## BiAsSe₂Te (R3m), in the unit cell of BiSbSe₂Te
PET-OMAD-S+D3(BJ) (machine-learned potential) results
lowest zone-center optical phonon frequency (negative if imaginary): 57.24 cm⁻¹

## CuGaSiO4 (I212121), at 3 GPa
PBEsol results
CBM effective mass: 0.54 mₑ

## Ge₂Hf₃C₃Sn₂ (R3m)
r2SCAN results
remark: doubtful: it includes the strain energy of another functional's geometry
formation energy: 0.12 eV per atom

## Cs₂AgLaCl₆ (Fm3̄m)
PBE results
Poisson's ratio (Voigt–Reuss–Hill average): 0.372
longitudinal acoustic velocity (polycrystalline average): 2.910 km/s
speed of sound (shear waves, polycrystal): 1.314 km/s
θ_D from elastic constants: 136.1 K

## ordered Ga₀.₇₅Al₀.₂₅N (P3m1), +1% (0001) biaxial strain
PBE results
V/N: 12.0 Å³/atom

## Hf₂ZrVO₈ (Cmmm)
r²SCAN+rVV10 results
remark: doubtful: it includes the strain energy of another functional's geometry
formation energy: -3.55 eV per atom

## siderite (iron(II) carbonate), +0.8% (0001) biaxial strain
PBE results
average DOS within approximately ±0.2 eV of the Fermi level: 0.897 states/eV per atom
spin polarization P close to the Fermi level: -100 %
largest single-site spin moment (m_max): 3.648 μB
E_strained − E_unstrained: 0.842 meV atom⁻¹
average in-plane stress (σ_xx + σ_yy)/2 (tensile > 0): 1.808 GPa
observed: unstrained FeCO3 (calcite type, R-3c): ordered moment 5 μB (for Fe, neutron diffraction)

## Al₇P₂As₅ (R3m)
GFN1-xTB (tight binding) results
c44: 26.17 GPa
Poisson's ratio (Voigt–Reuss–Hill average): 0.304
empirically predicted hardness H_V: 4.624 GPa
longitudinal acoustic velocity (polycrystalline average): 5.620 km/s
speed of sound (shear waves, polycrystal): 2.982 km/s
θ_D from elastic constants: 356.6 K

## dicopper oxide (Pn3̄m)
revPBE results
remark: doubtful
longitudinal acoustic velocity (polycrystalline average): 3.832 km/s
speed of sound (shear waves, polycrystal): 1.204 km/s
θ_D from elastic constants: 171.1 K
observed: longitudinal speed of sound 4.5 km/s (single crystal), Debye temperature 188 K

## FeSb₂S₄ (Pnma)
r2SCAN results
remark: doubtful
V/N: 20.4 Å³/atom
observed: volume 21.65 Å³/atom (diffraction)

## WMoPtSi₃ (Amm2), in the unit cell of WMoGeSi₃
PBEsol+SOC results
average DOS within approximately ±0.2 eV of the Fermi level: 0.713 states/eV per atom

## Cu₂TaNbO₆ (R3̄)
MACE-MPA-0 (machine-learned potential) results
formation energy: -2.05 eV per atom

## ScCu₃Se₃ (R3̄), -1.5% (0001) biaxial strain
PBE0 results
theoretical electronic band gap: 2.32 eV

## VNbC₂ (P6̄m2)
MACE-MPA-0 (machine-learned potential) results
lowest zone-center optical phonon frequency (negative if imaginary): 168.9 cm⁻¹

## tricadmium tellurate (P2₁/c), +1% (001) biaxial strain
r2SCAN results
theoretical minimum direct band gap: 1.155 eV

## MnSiSb₂ (P3m1), +3% (0001) biaxial strain
r2SCAN results
magnetic moment per atom: 1.01 μB per atom

## Be₃CS (P3m1), -3.6% (0001) biaxial strain
HSE06@PBE results
theoretical electronic band gap: 1.98 eV

## Ta₃WC₂ (P3̄m1), P3̄m1 ordering, 25% unlike pairs
PET-MAD-S 1.6 (machine-learned potential) results
speed of sound (shear waves, polycrystal): 2.877 km/s
θ_D from elastic constants: 402.1 K

## Zn₆SSe₅ (Cm)
rSCAN results
remark: doubtful: it includes the strain energy of another functional's geometry
formation energy: -0.86 eV per atom

## sinoite (disilicon dinitride oxide), under uniaxial strain of +2% in the [100] direction
PBE results
E_strained − E_unstrained: 4.064 meV atom⁻¹
σ (uniaxial, tension positive): 5.551 GPa

## CdZn₂SeTe₂ (P3m1)
PBEsol results
Voigt–Reuss–Hill shear modulus: 19.74 GPa
E_Hill: 52.27 GPa
c11: 77.52 GPa
c12: 34.06 GPa
c13: 32.34 GPa
c33: 93.04 GPa

## SnWO₅ (Amm2)
PW91 results
remark: doubtful: it includes the strain energy of another functional's geometry
formation energy: -1.80 eV per atom

## TaNb₂VO₁₀ (P4̄), -2.4% (001) biaxial strain
PBE results
remark: doubtful
CBM effective mass: 1.16 mₑ

## Ag₂CuIn (P3m1)
r2SCAN results
unit-cell parameter a: 2.984 Å
unit-cell parameter c: 27.70 Å
density: 9.190 g cm⁻³
average nearest-neighbour interatomic distance: 2.784 Å
shortest center-to-vertex distance in the In coordination polyhedron: 2.755 Å
distance from indium to the furthest atom in its first coordination sphere: 3.096 Å